DFT results

PBE+D3(BJ) predicts that HfS3 (#11) (+1.5% isotropic strain within the (001) plane) has a theoretical smallest direct gap of 1.185 eV. Experiment gives HfS3 (monoclinic ZrSe3-type, P21/m) a smallest direct gap of 2.3 eV (nanostructure, UV-vis-NIR absorption).
revPBE predicts that AlInSb2 (#115) has a theoretical smallest direct gap of 0.350 eV.
HSE06 gives Ba2O6TiZr (#99) a theoretical smallest direct gap of 3.404 eV.
PBE0 predicts that Ga4Al2SbAs5 (P3m1) has a theoretical smallest direct gap of 1.234 eV.
GW (G0W0 from PBE) predicts that CuAu-ordered AlAs2In (ε = +1.6% along [110], all other strain components zero) has a theoretical smallest direct gap of 1.046 eV.
GW (G0W0 from PBE) predicts that CsLiN2Sn (#115) (+1% isotropic strain within the (001) plane) has a theoretical smallest direct gap of 1.308 eV.
LDA gives Al3InN4 (#139) a theoretical smallest direct gap of 2.984 eV.
r²SCAN predicts that GaIn3Se2Te2 (#22) ([001] axis strained uniaxially by +1%) has a theoretical smallest direct gap of 0.264 eV.
AM05 gives Al4PAs3 (Cm) a theoretical smallest direct gap of 1.707 eV.
HSE06@PBE gives a 2D slab of GeO a theoretical smallest direct gap of 3.888 eV.
PBE gives Ge3O8Sn (#47) (-1.5% isotropic strain within the (001) plane) a theoretical smallest direct gap of 1.134 eV.
PBE predicts that Ge2N2O (#36) ([001] axis strained uniaxially by +1.2%) has a theoretical smallest direct gap of 2.640 eV.
GW (G0W0 from PBE) predicts that rock-salt CsCl (Fm-3m) (+2% biaxial strain in the (001) plane, other dimensions held) has a theoretical smallest direct gap of 7.527 eV. Experimentally, unstrained CsCl (Pm-3m) has a band gap of 8.3 eV.
GW (G0W0 from LDA) gives zinc-blende MgTe a theoretical smallest direct gap of 3.377 eV. When it is measured, the band gap is 3.4 eV (zincblende, direct, low temperature).
PBE0@PBE gives rock-salt BrNa (#225) a theoretical smallest direct gap of 5.964 eV. Experimentally, it has a band gap of 7.5 eV (NaCl structure, approximate value).
HSE06@PBE predicts that AsSb3Se2Te4 (#6) has a theoretical smallest direct gap of 0.452 eV.
PBE+D3(BJ) gives MoSSe (#12) (+1% isotropic strain within the (100) plane) a theoretical smallest direct gap of 1.395 eV.
PBEsol predicts that Ba2O6PbW (#87) (same cell size and shape as Ba2CaWO6) has a theoretical smallest direct gap of 1.365 eV.
HSE06@PBE predicts that Al2GaInN4 (#123) (at p = 4 GPa) has a theoretical smallest direct gap of 3.705 eV.
PBEsol gives In2AlAs3 (Pm) (+2.4% uniaxial strain along [100]) (remark: doubtful: the gap is so narrow that the bands may be crossed or inverted) a theoretical smallest direct gap of 0.105 eV.
PBE+U gives Nb2O10TaV (#6) a theoretical smallest direct gap of 1.494 eV.
HSE06@PBE predicts that GePb2O6 (C2) has a theoretical smallest direct gap of 1.362 eV.
PBEsol predicts that AlAs3Ga2 (#186) has a theoretical smallest direct gap of 0.698 eV.
GW (G0W0 from PBE) gives KMgP (#129) a theoretical smallest direct gap of 2.384 eV.